Calculated properties

[BLYP] YAlO3 (yttrium orthoaluminate) [Pnma, #62] (remark: of the electrons alone, at long wavelengths): index of refraction = 2.00, double refraction = 0.0344; vs lab value: refractive index = 1.95 (single crystal, at 370 nm, Ce-activated), size of the birefringence = 0.017 (single crystal, at 589 nm)
[HSE06] Sc5Ge3 [P6_3/mcm, #193]: formation enthalpy = -0.9 eV/atom
[r²SCAN+rVV10] NaInTe2 [I4/mcm, #140]: cohesive energy = 2.93 eV/atom
[HSE06+D3] galenobismutite (PbBi2S4): unit-cell parameter a = 11.545 Å, lattice parameter b = 4.022 Å, c = 14.320 Å; vs lab value: a = 11.742, b = 4.081, c = 14.522 Å (diffraction, on the paper's own axes)
[r²SCANh] γ-Ni31Si12: volume = 11 Å³/atom; vs lab value: volume = 11.01 Å³/atom (diffraction)
[PBEsol] Fe2P (diiron phosphide) [P-62m, #189]: isotropic shear modulus = 123 GPa, Young's modulus (isotropic average) = 314 GPa, ν (polycrystalline) = 0.279, stiffness matrix element C11 = 387 GPa, stiffness matrix element C12 = 188 GPa, stiffness matrix element C13 = 148 GPa
[OFR2] RhPb [P6/mmm, #191]: volume = 21 Å³/atom; vs lab value: volume = 20.61 Å³/atom (diffraction)
[r²SCAN+rVV10] inverse Heusler Fe2CoGa: net spin moment = 1.6 μB/atom; vs lab value: Fe2CoGa (L2_1, Fm-3m): saturation moment per atom = 1.27 μB
[r²SCAN+D3] CsBa2SnS4Cl [P21/c]: volume = 31 Å³/atom; vs lab value: volume = 30.44 Å³/atom (153 K, diffraction)
[LAK] rhombohedral boron carbide [R-3m, #166]: isotropic shear modulus = 198 GPa, Young's modulus (isotropic average) = 461 GPa, ν (polycrystalline) = 0.167, stiffness matrix element C11 = 531 GPa, stiffness matrix element C12 = 99.0 GPa, stiffness matrix element C13 = 64.3 GPa; vs lab value: shear modulus = 185 GPa (rhombohedral), Young's modulus = 450 GPa (technical ceramic), Poisson's ratio = 0.2 (ceramic, 296 K, hot pressed, porosity <5%)
[vdW-DF2] orthorhombic perovskite samarium scandate: stiffness matrix element C33 = 264 GPa, stiffness matrix element C44 = 80.3 GPa, stiffness matrix element C66 = 96.6 GPa
[RPBE] tetragonal LaOCl [P4/nmm]: theoretical band gap Eg = 4.2 eV
[PBE+D3] YbCd6 [I23, #197]: formation enthalpy = -0.2 eV/atom
[HSE06] tugarinovite (molybdenum dioxide): formation enthalpy = -1.9 eV/atom; vs lab value: formation enthalpy = -588.9 kJ/mol (298 K)
[r²SCAN0] Tl3AsSe3 (thallium arsenic selenide) [R3m, #160]: formation enthalpy = -0.4 eV/atom
[PBE0] K3SmGa3B12S12I [P6322], on the r2SCAN structure (remark: 4f levels left out): theoretical band gap Eg = 4.2 eV; vs lab value: optical gap = 2.35 eV (diffuse reflectance)
[RPBE] CsB3O5 (cesium triborate) [P2_12_12_1, #19]: volume = 16 Å³/atom; vs lab value: volume = 13.35 Å³/atom (diffraction)
[LDA] chalcopyrite CuInS2 [I-42d]: longitudinal wave velocity vl = 4.94 km/s, transverse sound velocity = 2.39 km/s, ΘD = 291 K; vs lab value: Debye temperature = 273 K (roquesite, extrapolated to 0 K)
[r2SCAN] columbite nickel niobate: unit-cell parameter a = 14.038 Å, lattice parameter b = 5.686 Å, c = 5.014 Å; vs lab value: a = 14.032, b = 5.687, c = 5.033 Å (diffraction, on the paper's own axes)
[r²SCAN0] cubic lithium iodide: unit-cell parameter a = 6.006 Å; vs lab value: a = 6.012 Å (NaCl structure, 298 K)
[PBE] neighborite (sodium magnesium fluoride): unit-cell parameter a = 5.575 Å, lattice parameter b = 7.774 Å, c = 5.430 Å; vs lab value: a = 5.487, b = 7.666, c = 5.361 Å (diffraction, on the paper's own axes)
[optB86b-vdW] hcp magnesium: isotropic shear modulus = 17.9 GPa, Young's modulus (isotropic average) = 46.1 GPa, ν (polycrystalline) = 0.286, stiffness matrix element C11 = 61.2 GPa, stiffness matrix element C12 = 27.7 GPa, stiffness matrix element C13 = 20.7 GPa; vs lab value: shear modulus = 17 GPa (298 K, annealed), Young's modulus = 44 GPa (tensile), Poisson's ratio = 0.279 (polycrystal, ultrasonic sound velocities), C11 = 59.7 GPa (experimental value quoted from the AIP Handbook), C12 = 24.9 GPa (single crystal), C13 = 21.57 GPa (single crystal, 300 K)
[BLYP] perovskite strontium germanate: stiffness matrix element C33 = 243 GPa, stiffness matrix element C44 = 130 GPa, stiffness matrix element C66 = 130 GPa
[r²SCAN0] Na3Sn2ClF6 [R-3c, #167]: unit-cell parameter a = 5.696 Å, c = 42.955 Å; vs lab value: a = 5.741, c = 43.503 Å (296 K, X-ray diffraction)
[r²SCAN+rVV10] Ba2BiFeS5 [Pnma]: cohesive energy = 4.49 eV/atom
[vdW-DF-cx] Ni3Sn-type Mg0.75Cd0.25: unit-cell parameter a = 6.264 Å, c = 5.063 Å; vs lab value: a = 6.26, c = 5.07 Å (D0_19, phase below 160 °C)
[r²SCAN0] half-Heusler ZrCoSb [F-43m]: stiffness matrix element C33 = 326 GPa, stiffness matrix element C44 = 81.2 GPa, stiffness matrix element C66 = 81.2 GPa
[vdW-DF3-opt2] InBr3 (indium(III) bromide) [C2/m, #12]: volume = 31 Å³/atom; vs lab value: volume = 30.33 Å³/atom (diffraction)
[r²SCAN+D3] delta-aluminum oxyhydroxide [Pmn2_1, #31]: unit-cell parameter a = 2.825 Å, lattice parameter b = 4.208 Å, c = 4.697 Å; vs lab value: a = 2.832, b = 4.224, c = 4.713 Å (diffraction, on the paper's own axes)
[optB88-vdW] matlockite-type lead fluorobromide: bulk modulus K = 45 GPa
[vdW-DF-cx] Heusler Co2VGa: volume = 12 Å³/atom; vs lab value: volume = 12.08 Å³/atom (diffraction)
[r²SCAN with independent particles and HSE06's gap, where absorption reaches 1 per μm] cubic lead fluoride, r²SCAN-relaxed geometry (remark: by direct transitions alone, 0.13 eV above the indirect gap): theoretical optical band gap = 5.86 eV; vs lab value: band gap = 5.0 eV (CaF2 type, approximate)